Computed values

[GW (G0W0 from PBEsol)] monoclinic Si2CO6 (C2, No. 5): computed bandgap energy = 9.17 eV
[HSE06] Sn3GeSi10 (R3m): computed bandgap energy = 0.61 eV
[HSE06] β-TaLi3O4: computed lowest direct bandgap = 6.322 eV; vs measured: smallest direct gap = 4.85 eV (diffuse reflectance)
[SCAN0] Zn4SSe2Te (I-42m) (remark: doubtful: the cell isn't fully relaxed): computed lowest direct bandgap = 3.344 eV
[PBEsol] monoclinic Ti6C5N (C2/m, No. 12): average volume per atom = 9.8 Å3/atom
[MVS] cubic PbTm3B (Pm-3m, No. 221): density of states within about 0.2 eV of the Fermi energy = 1.907 states/eV per atom, spin polarisation in the vicinity of the Fermi level = -88.70 %, maximum atom-resolved spin moment = 2.559 μ_B
[mBJ] tetragonal ZrBi2Ag2O4Se2 (I4/mmm, No. 139), (001) plane strained biaxially by -1.5%: direction-averaged hole mass m_h (harmonic mean) = 0.626 m₀
[PET-OMat-S (machine-learned potential)] orthorhombic CuFeNb3 (Fmmm, No. 69) (remark: without LO-TO splitting): highest phonon wavenumber at q = 0 (without LO–TO splitting) = 305 cm-1
[HSE06] triclinic Sr10N4SeS3 (P1, No. 1), (010) plane strained biaxially by -2%: computed lowest direct bandgap = 1.792 eV, direction-averaged hole mass m_h (harmonic mean) = 1.752 m₀, strain energy E_s = 7.047 meV/atom, half-trace of the in-plane stress tensor (compression negative) = -2.275 GPa
[PBEsol] Sc2Mn2Ga2C (C2/m), at 20 GPa: density of states within about 0.2 eV of the Fermi energy = 0.511 states/eV per atom
[HSE06] rhombohedral Ta5CN4 (R-3m, No. 166), under an applied pressure of 1.5 GPa: average volume per atom = 10.6 Å3/atom
[HSE06] tetragonal Ca4K2RbCsP4 (I4mm, No. 107): computed bandgap energy = 2.21 eV
[r2SCAN] HfCoNiSi2 (Cccm): computed bandgap energy = 0.00 eV
[PBEsol+DMFT] RuRhCo6 (Pmm2), -2% biaxial strain in the (001) plane: largest long-lived d-shell local moment in the paramagnetic state = 0.726 μ_B, max. instantaneous d moment = 1.612 μ_B, mass enhancement factor = 1.926
[HISS] hexagonal FeCsI3 (P63/mmc, No. 194), spin polarization neglected: computed bandgap energy = 3.82 eV
[HSE06] layered perovskite Ti2La2O7 (P21, No. 4): computed lowest direct bandgap = 4.501 eV, direction-averaged hole mass m_h (harmonic mean) = 2.042 m₀; vs measured: optical gap = 4.0 eV
[OFR2] orthorhombic Al3Ru3NbTi (Pmm2, No. 25): formation energy from the elements = -0.40 eV/atom
[HSE06] chalcopyrite AlCuS2, (001) plane strained biaxially by -1%: (001) out-of-plane strain = 0.867 %
[optPBE-vdW] rhombohedral GaCuPdBa (R3m, No. 160): average volume per atom = 23.9 Å3/atom
[vdW-DF] tetragonal Zr3Hf2N5 (I4/mmm, No. 139): density of states within about 0.2 eV of the Fermi energy = 0.321 states/eV per atom
[r2SCAN] monoclinic RuMoCa2O6 (C2/m, No. 12): computed bandgap energy = 0.00 eV
[HSE06] tetragonal AlNi2Li (P4/mmm, No. 123): density of states within about 0.2 eV of the Fermi energy = 0.375 states/eV per atom, ⟨v_F⟩ = 5.879 10⁵ m/s
[HSE06] monoclinic CdAuKS2 (P2/c, No. 13), +1% uniaxial strain parallel to [100]: average volume per atom = 27.2 Å3/atom
[MACE-MPA-0 (machine-learned potential)] tetragonal W3VTi2 (P4/mmm, No. 123): Hill shear modulus = 43.98 GPa, Young's modulus (Voigt–Reuss–Hill average) = 122.0 GPa, C11 = 260.4 GPa, C12 = 150.8 GPa, C13 = 142.4 GPa, C33 = 232.1 GPa
[PBEsol] Sn5CdO6, 2D sheet (remark: doubtful): E_vac − E_VBM = 4.84 eV
[PET-OMat-S (machine-learned potential)] tetragonal Al5CoRu5Ti (I-4m2, No. 119): lowest ω_opt(Γ) (< 0 if imaginary) = 121.0 cm-1
[GAM] tetragonal InSbTe2 (P4/mmm, No. 123) (remark: doubtful): Poisson's ratio ν_H in the Hill approximation = 0.305, longitudinal acoustic velocity (polycrystalline average) = 2.905 km s⁻¹, transverse sound velocity v_t of the polycrystalline aggregate = 1.538 km s⁻¹, Θ_D (elastic) = 157.5 K
[PET-OMat-S (machine-learned potential)] rhombohedral Cr2Nb5 (R-3m, No. 166) (remark: without LO-TO splitting): highest phonon wavenumber at q = 0 (without LO–TO splitting) = 235 cm-1
[PBEsol] L12 Pt3V, +3% equibiaxial strain in (001), other strain components zero (remark: doubtful): ⟨v_F⟩ = 2.319 10⁵ m/s, strain energy E_s = 44.63 meV/atom
[r2SCAN+rVV10] triclinic C6H4F8N2O6 (P-1, No. 2), (100) plane strained biaxially by +0.8%: average volume per atom = 10.3 Å3/atom; vs measured: unstrained C6H4F8N2O6 (P-1): volume = 11.69 Å³/atom (293 K, diffraction)
[PET-OMat-S (machine-learned potential)] monoclinic Ti4Pb2O9F2 (C2/m, No. 12), (010) plane strained biaxially by -2%: average volume per atom = 12.6 Å3/atom
[r2SCAN+rVV10] GeAs2Te4 (R3m), R3m order with 30% unlike pairs: formation energy from the elements = 0.00 eV/atom